Simulation summary

We ran r2SCAN meta-GGA on Al₃Ga₃Te₁₀Tl₂ [R32, no. 155] and found that its G is 13 GPa and its modulus of elasticity is 32 GPa.
We ran r²SCAN+rVV10 on PtTe₈ [Fmmm, no. 69] and found that its heat of formation is -0.1 eV atom⁻¹.
When the (10-11) surface of NbW3 [R-3m] is calculated with r2SCAN meta-GGA, the specific surface energy is 3.6 J/m².
We ran r²SCAN, from the optical spectrum on As₂C₃Zr₅ [R3̄m, no. 166] and found that its Drude plasma frequency is 3.98 eV.
When Ag₃O₅Rb₁₁ [C2/m, no. 12] is calculated with r²SCAN+rVV10, the absolute reflectance anisotropy between polarizations at 633 nm is 8 points.
When NbSiTi₂ [Cmcm, no. 63] is calculated with phonons alone in r²SCAN, at 300 K, the electron MFP at 300 K from r²SCAN is 4.2 nm.
When Fe₇Mn₆ [R3̄m, no. 166] is calculated with r2SCAN meta-GGA, the highest magnetic moment on any atom is 3.80 Bohr magnetons, the magnetization is 0.00 T and the absolute DOS spin polarization at E_F is 0.00 %.
We ran r²SCAN+rVV10 on AgTe [Pbca] and found that its bulk modulus B_0 is 51 GPa.
We ran r²SCAN+rVV10 on the CdCr₂Te₃ (100) surface [I4̄m2, no. 119] and found that its specific surface energy is 0.4 J/m².
Experiment gives SnTe (Fm-3m) a thermal conductivity of 9.1 W/(m K) (300 K). When SnTe [P213] (temperature: 300) is calculated with r2SCAN meta-GGA, the c-axis lattice thermal conductivity at 300 K from the Boltzmann transport equation with r2SCAN is 0.42 W m⁻¹ K⁻¹.
When KVMo2Se6 [P-62m] is calculated with HSE06 hybrid DFT, the calculated band gap is 1.4 eV.
When Cu₃S₂Se [I4̄m2, no. 119] is calculated with r2SCAN meta-GGA, the average volume per atom is 18 Å^3/atom.
We ran r²SCAN+rVV10 on Ca₉I₈O₁₆Si₄Sn₃ [P1, no. 1] and found that its calculated band gap is 3.2 eV.
When the Al₂MoN₄ (110) surface [I4̄2d, no. 122] is calculated with r2SCAN meta-GGA, the specific surface energy is 1.8 J/m².
When BeS₂Zn [I4̄2d, no. 122] (carriers: both) is calculated with full matrix elements in PBEsol, on HSE06's bands, the mobility of electrons from a full-matrix-element calculation is 210 cm²/Vs and the hole mobility calculated with full matrix elements is 57 cm²/Vs.
When MnCl₂ (manganese(II) chloride) [Fd3̄m, no. 227] is calculated with r²SCAN+U+rVV10 (remark: the magnetic order is undecided), the highest magnetic moment on any atom is 4.50 Bohr magnetons, the magnetization is 0.84 T and the energy gain of the FM state over the most stable alternative spin configuration is 0.0 meV per magnetic atom.
We ran r²SCAN+rVV10 on BO₆Sb₃ [P2₁, no. 4] and found that its net magnetization is 0.0 μ_B/atom.
We ran r2SCAN meta-GGA on O₄Rb₄Sn [P1̄, no. 2] and found that its net magnetization is 0.0 μ_B/atom.
We ran r2SCAN meta-GGA on Ag₄AlCd₄Ga₃Se₆Te₆ [P1, no. 1] and found that its bulk modulus B_0 is 48 GPa.
When Al₃Hf₂Ir [P6₃/mmc, no. 194] is calculated with r²SCAN, with independent particles, the film extinction coefficient at 193 nm is 2.16, the refractive index n of the film at 193 nm is 2.07 and the thickness for OD 3 at 193 nm is 49 nm.
We ran r²SCAN+rVV10 on AsNa₂SbSe₄ [P1̄, no. 2] and found that its G is 12 GPa and its modulus of elasticity is 29 GPa.
When ScGaAlN3 [Cc] is calculated with r2SCAN meta-GGA, the hydrostatic piezoelectric strain constant is 3.6 pC/N, the largest shear component of the piezoelectric tensor d_ij is 16.2 pC/N and the maximum thickness-shear mode (TSM) coupling k² is 15.0 %.
Experimentally, PdSe2 (puckered pentagonal layered, Pbca) has a work function of 4.88 eV (film, 20 layers, Kelvin probe force microscopy). When the (100) surface of PdSe2 [C2/c] is calculated with r2SCAN meta-GGA, the work function φ is 5.7 eV.
When CaCu₃O₄ [Pm3̄n, no. 223] is calculated with Boltzmann equation in r²SCAN+U, the off-diagonal share of the phonon thermal conductivity at 300 K in an r2SCAN+U BTE calculation is 4.13 % and the r2SCAN+U BTE mode-averaged phonon linewidth normalized by frequency at 300 K is 1.13 %.
We ran DFT (PBEsol) on As₃BaBe₄ [P4/mmm, no. 123] and found that its net magnetization is 0.0 μ_B/atom.
When the CdMo₃O₈Zn (101̄0) surface [P6₃mc, no. 186] is calculated with r²SCAN+U, the ionisation energy is 4.9 eV.
When ClGaS [Pmn2₁, no. 31] is calculated with HSE06+D3, the average volume per atom is 23 Å^3/atom.
We ran DFT (PBEsol) on As₂La₄NdO₆P₂Ru₄ [I4/mmm, no. 139] and found that its average volume per atom is 17 Å^3/atom.
We ran r²SCAN+U on Cu₂GeO₈Pb₂SiTl₂ [P2₁, no. 4] and found that its average volume per atom is 18 Å^3/atom.
We ran r2SCAN meta-GGA on B₄GeNTi₄ [P6̄m2, no. 187] and found that its lowest principal value of ρ_e-ph at 300 K from the r2SCAN functional is 59.14 μΩ·cm, its r2SCAN electrical resistivity anisotropy ratio (max/min) is 1.23, its r2SCAN electron-phonon resistivity at 77 K in the Ziman approximation is 4.19 μΩ·cm, its temperature coefficient of the phonon-limited resistivity at 300 K is 0.454 % per K, its Drude relaxation time at 300 K (r2SCAN) is 8.0 fs and its plasma energy ħω_p (r2SCAN) is 3.10 eV.
We ran r2SCAN meta-GGA on B₅BeTi₃ [Amm2, no. 38] and found that its calculated density is 4.30 g/cc, its energy of cohesion is 6.37 eV atom⁻¹ and its density of states at the Fermi level is 0.215 per eV per atom.
When RuBi2Sb2I2 [Cm] is calculated with optB86b-vdW, the heat of formation is -0.2 eV atom⁻¹.